Task: estimate the GGA-PBEsol result for Fe6PtAu (space group P4/mmm).
Answer: mean atomic volume 12.6 Å^3/atom

Task: estimate the DFT-LDA result for ordered In0.5Ga0.5Se (space group R3m) (under biaxial strain of +2% in the (0001) plane).
Answer: mean atomic volume 26.4 Å^3/atom

Task: estimate the r²SCAN result for baddeleyite-type TaNO (uniaxially strained by -2.4% along [001]).
Answer: mean atomic volume 10.6 Å^3/atom
When unstrained TaNO (P21/c) is measured, the volume is 10.76 Å³/atom (diffraction).

Task: estimate the GGA-PBEsol result for SnGePb3 (space group Cm).
Answer: mean atomic volume 35.6 Å^3/atom

Q: What does GGA-PBEsol give for strontium disilicide (SrSi2) (space group P-3m1)?
A: The mean atomic volume is 22.9 Å^3/atom.
As measured, SrSi2 (P4332) has a volume of 23.26 Å³/atom (diffraction).

Task: estimate the PBE+U result for KMn4SbO7 (space group Cmc2_1).
Answer: mean atomic volume 14.1 Å^3/atom

Q: What does r²SCAN give for ZrTaSi2 (space group P4/mmm)?
A: The mean atomic volume is 18.1 Å^3/atom.

Task: estimate the PET-OMat-S (machine-learned potential) result for AsSbSeTe2 (space group Imm2).
Answer: mean atomic volume 29.0 Å^3/atom